Calculated properties

We ran LAK on a 2D sheet of BrNZn2 (on the lattice of Zn2NCl) (remark: doubtful) and found that its electron affinity is 3.2 eV. When InFeNAs (P3m1) is calculated with r²SCAN (remark: doubtful; without LO-TO splitting), the ω_max(Γ) is 617 cm⁻¹. When KO6ScTi2 (Amm2) is calculated with PBEsol, the heat of formation is -3.0 eV atom⁻¹. We ran HSE06@PBE on GeSi2 (I-4m2) (+1% uniaxial strain along [001]) and found that its calculated Eg (direct) is 1.287 eV. We ran SevenNet-l3i5+D3(BJ) (machine-learned potential) on Bi2Sb4SeTe8 (Cm) and found that its GH is 16.26 GPa, its isotropic Young's modulus in the Voigt–Reuss–Hill (VRH) scheme is 42.66 GPa, its Voigt-Reuss-Hill Poisson ratio ν_VRH is 0.312, its isotropic aggregate VP is 2.908 km/s, its vt (polycrystal) is 1.521 km/s and its Debye temperature ΘD from the average sound velocity is 160.3 K. We ran r²SCAN+D3(BJ) on HfPtS4 (P2/m) (+1.5% biaxial strain in the (100) plane) and found that its strain energy is 4.446 meV per atom and its ⟨σ∥⟩ (tension positive) is 2.279 GPa. We ran PBE+D3(BJ) on wurtzite InAs (P63mc) and found that its volume is 28 A^3/atom. Experiment gives InAs (F-43m) a volume of 27.79 Å³/atom (diffraction). When MoSeTe (P63mc) (-1% biaxial strain in the (0001) plane) is calculated with PET-OMat-S+D3(BJ) (machine-learned potential), the volume is 21 A^3/atom. We ran PBE+U on Eu2Ir3Pb5 (Cmc2_1) and found that its cell parameter a is 4.624 Å, its cell length b is 28.03 Å and its unit cell dimension c is 7.620 Å. When C (P43212) is calculated with AIREBO (force field) (remark: doubtful: it relaxed to a cell whose proportions differ from the given one's by over 8%), the volume is 6 A^3/atom. Experimentally, C (Fd-3m) has a volume of 5.67 Å³/atom (293 K, diffraction). We ran GW (G₀W₀@PBE) on rock-salt ClRb (Fm-3m) and found that its calculated band gap is 7.8 eV. As measured, it has a band gap of 8.29 eV. We ran HSE06@PBE on KO6YZr2 (P4/mmm) (on the lattice of KLaZr2O6) and found that its calculated Eg (direct) is 4.939 eV. When AgMnO3Tl (Pnma) is calculated with PBE+U, the magnetic moment per atom is 0.5 μB per atom. When CdF3Li (Pm-3m) is calculated with SevenNet-0 (machine-learned potential), the GH is 14.13 GPa, the isotropic Young's modulus in the Voigt–Reuss–Hill (VRH) scheme is 39.20 GPa, the C11 is 111.5 GPa, the C12 is 31.26 GPa and the C44 is 5.75 GPa. We ran PBE on a 2D sheet of AsBi3Se6 (+4.8% uniaxial strain along a shortest lattice vector, other dimensions held) and found that its me* is 0.12 m0. When L12 FePt3 (Pm-3m) is calculated with PBE (remark: not the ground state), the electronic DOS in a window of about ±0.2 eV centered on the Fermi energy is 1.097 states/eV per atom, the spin polarization near the Fermi level is -35.44 % and the largest single-site spin moment (m_max) is 3.206 μ_B. When FePt3 (Pm-3m) is measured, the ordered moment is 3.3 μB (for Fe). We ran PET-MAD-S 1.6+D3(BJ) (machine-learned potential) on Al3As2Sb (Imm2) (+2.4% uniaxial strain along [100], other dimensions held) (remark: without LO-TO splitting) and found that its ω_max(Γ) is 346 cm⁻¹. We ran PET-MAD-S 1.6 (machine-learned potential) on a sheet of Ge2Al2S5 and found that its heat of formation is -0.7 eV atom⁻¹. When O4TiV (I4_1md) is calculated with PBE (remark: doubtful: it includes the strain energy of another functional's geometry), the heat of formation is -2.7 eV atom⁻¹. When AsGaIn2P2 (Imm2) is calculated with PBE0@PBE, the calculated Eg (direct) is 1.826 eV. When FeMnNa14O9 (P3) is calculated with PBE+U, the magnetic moment per atom is 0.0 μB per atom. When C3Hf2NZr2 (R3m) (+2% uniaxial strain along [0001]) is calculated with AM05, the electronic DOS in a window of about ±0.2 eV centered on the Fermi energy is 0.170 states/eV per atom. When a 2D sheet of Al4S2SeTe is calculated with LDA, the calculated band gap is 1.4 eV. When AlCu4Si (P-6m2) (on the lattice of Ni4AlSi) is calculated with PBE, the electronic DOS in a window of about ±0.2 eV centered on the Fermi energy is 0.257 states/eV per atom. When a 2D sheet of ordered InSe0.5S0.5 is calculated with HSE06 (remark: doubtful), the ionization energy is 6.8 eV. When CdP2 (Pna2_1) is calculated with PBE, the heat of formation is -0.1 eV atom⁻¹. When GaSc3O6 (R-3) (at 6 GPa) is calculated with HSE06, the calculated Eg (direct) is 6.311 eV. We ran LAK on ordered Si0.5Ge0.5O2 (F-43m) and found that its heat of formation is -2.3 eV atom⁻¹. When delafossite AgInO2 is calculated with r²SCAN, the volume is 15 A^3/atom. Measurements on it find a volume of 14.63 Å³/atom (diffraction). We ran PBE+D3(BJ) on HfS2Se2Zr (Cm) (+0.75% uniaxial strain along [001]) (remark: doubtful) and found that its me* is 0.49 m0. We ran PBEsol on HgZnSe2 (P63mc) and found that its GH is 18.88 GPa, its isotropic Young's modulus in the Voigt–Reuss–Hill (VRH) scheme is 50.91 GPa, its C11 is 77.99 GPa, its C12 is 44.72 GPa, its C13 is 39.61 GPa and its C33 is 102.2 GPa. When NbCrSi (P-62m) (+1.6% uniaxial strain along [11-20]) is calculated with PBE, the cell parameter a is 6.653 Å, the unit cell dimension c is 3.293 Å, the density is 6.764 g/cm3, the average nearest-neighbour interatomic distance is 2.483 Å, the shortest Cr–neighbor distance in the first coordination shell is 2.365 Å and the largest Cr–ligand distance in the first coordination shell is 2.964 Å. Experimentally, unstrained NbCrSi (Fe2P type, P-62m) has a = 6.598, c = 3.359 Å (X-ray diffraction) and a density of 6.6 g/cm³ (direct density measurement).